DFT results

α-tetrathiafulvalene (C6H4S4) [P21/c], +0.5% (001) biaxial strain
functional: r2SCAN+D3(BJ)
volume per atom: 13.6 Å³ per atom
measured: unstrained C6H4S4 (P21/c): volume = 13.85 Å³/atom (98 K, diffraction)

FeMoTi [Imma]
functional: SevenNet-0 (machine-learned potential)
volume per atom: 14.6 Å³ per atom